optB88-vdW predicts that alpha-Sn (space group Fd-3m) has a volume of 36.5 Å³ per atom. When Sn (Fd-3m) is measured, the volume is 34.19 Å³/atom (diffraction).

vdW-DF2 predicts that Ir2S3 (space group Pbcn) has a volume of 17.6 Å³ per atom.

BEEF-vdW gives Heusler Pd2HfAl (space group Fm-3m) a volume of 16.8 Å³ per atom.

PET-OMATPES (a learned potential that was trained on r²SCAN), at its own relaxed structure and not DFT's predicts that trirhenium nonachloride (space group R-3m) has a volume of 27.2 Å³ per atom. As measured, ReCl3 (R-3m) has a volume of 26.13 Å³/atom (diffraction).

PBE0 predicts that lanthanum magnesium titanate (space group P21/c) has a volume of 12.2 Å³ per atom. In the lab, La2MgTiO6 (P21/c) shows a volume of 12.10 Å³/atom (diffraction).

MS2 predicts that PbCu2O2 (space group C2/c) has a volume of 14.6 Å³ per atom. In the lab, it shows a volume of 15.08 Å³/atom (diffraction).

PBE+D3 predicts that GaBr3 (space group P21/c) has a volume of 32.6 Å³ per atom. Experiment gives GaBr3 (P21/c) a volume of 32.76 Å³/atom (diffraction).

SCAN gives tetragonal silver indium disulfide a volume of 24.4 Å³ per atom. When it is measured, the volume is 24.16 Å³/atom (diffraction).

rev-vdW-DF2 gives Pd2Ga (space group Pnma) a volume of 14.8 Å³ per atom. Experiment gives it a volume of 14.43 Å³/atom (295 K, diffraction).

r²SCAN0 gives B1 rubidium chloride a volume of 35.9 Å³ per atom. As measured, it has a volume of 35.60 Å³/atom (diffraction).

PBE0 predicts that barium zinc diphosphate (space group P-1) has a volume of 13.4 Å³ per atom. As measured, BaZnP2O7 (P-1) has a volume of 13.01 Å³/atom (diffraction).

RPBE predicts that AgCs2F4 (space group Cmce) has a volume of 25.4 Å³ per atom. In the lab, AgCs2F4 (I4/mmm) shows a volume of 21.27 Å³/atom (diffraction).

HSEsol predicts that B2 PtSc has a volume of 17.3 Å³ per atom. In the lab, it shows a volume of 17.48 Å³/atom (diffraction).

MS2 predicts that palmierite-type barium orthovanadate has a volume of 15.8 Å³ per atom. As measured, it has a volume of 15.70 Å³/atom (diffraction).

PBE predicts that L10 iron platinum (space group P4/mmm) has a volume of 14.0 Å³ per atom. Experiment gives it a volume of 13.70 Å³/atom (diffraction).

PET-OMat (a learned potential that was trained on PBE), at its own relaxed structure and not DFT's gives zirconium nickel stannide half-Heusler a volume of 19.3 Å³ per atom. In the lab, it shows a volume of 18.91 Å³/atom (diffraction).

BLYP predicts that Ruddlesden-Popper distrontium titanate has a volume of 14.3 Å³ per atom. Measurements on Sr2TiO4 (I4/mmm) find a volume of 13.58 Å³/atom (diffraction).

r²SCAN+D3 predicts that L12 Pt3Lu has a volume of 16.4 Å³ per atom. When it is measured, the volume is 16.33 Å³/atom (diffraction).

r²SCAN+D3 gives CuSiO3·H2O dioptase a volume of 9.8 Å³ per atom. Experiment gives CuSiO3·H2O (R-3) a volume of 9.34 Å³/atom (diffraction).

PBE0 gives ZrTe3O8 (space group Ia-3) a volume of 15.7 Å³ per atom. As measured, it has a volume of 15.06 Å³/atom (293 K, diffraction).

rVV10 gives L21 VRu2Si a volume of 13.3 Å³ per atom.

HSE06+D3 predicts that Sn2Na3ClF6 (space group R-3c) has a volume of 16.3 Å³ per atom.

PBE+D3 gives Zn2Te3O8 (space group C2/c) a volume of 14.8 Å³ per atom. As measured, Zn2Te3O8 (C2/c) has a volume of 14.82 Å³/atom (diffraction).

HSEsol gives iron(II) sulphate (space group Pnma) a volume of 11.6 Å³ per atom. When it is measured, the volume is 11.81 Å³/atom (293 K, diffraction).